{"compound": "SrCu6F8", "space_group": "R-3", "system": "under biaxial strain of +0.75% in the (0001) plane", "method": "GGA-PBEsol", "calculated smallest direct gap [eV]": 0.420}
{"compound": "YB2C", "space_group": "Pmma", "method": "PBEsol+U", "density of states within about 0.2 eV of the Fermi level [states/eV per atom]": 0.243}
{"compound": "MoRu6", "space_group": "C2/m", "system": "under biaxial strain of -2.4% in the (001) plane", "method": "PBEsol+DMFT", "largest lasting moment of a d shell in the paramagnet [μB]": 0.128, "largest instantaneous moment of a d shell [μB]": 1.763, "mass enhancement of the quasiparticles": 1.195}
{"compound": "LaPd4Al3", "space_group": "C2/m", "system": "-1% biaxial strain in the (0001) plane", "method": "PET-OMat-S (machine-learned potential)", "energy relative to the unstrained cell [meV/atom]": 2.214, "mean in-plane stress, positive in tension [GPa]": -2.003}
{"compound": "UCu2Si2", "space_group": "P4/nmm", "method": "PET-OMat-S (machine-learned potential)", "volume [Å³ per atom]": 15.8, "experiment": "UCu2Si2 (I4/mmm): volume 15.75 Å³/atom (diffraction)"}
{"compound": "Mg3Pd4Hg2", "space_group": "P-3m1", "method": "r2SCAN meta-GGA", "density of states within about 0.2 eV of the Fermi level [states/eV per atom]": 0.336}
{"compound": "CoNi", "space_group": "Pm-3m", "method": "r2SCAN+SOC", "density of states within about 0.2 eV of the Fermi level [states/eV per atom]": 1.165, "largest spin moment on one atom [μB]": 1.925, "largest orbital moment on one atom, in size [μB]": 0.080, "experiment": "CoNi (alloy, Fm-3m): ordered moment 1.8 μB (for Co, neutron diffuse scattering)"}
{"compound": "ScTaMoIr", "space_group": "F-43m", "method": "HSE06 hybrid DFT", "volume [Å³ per atom]": 16.4}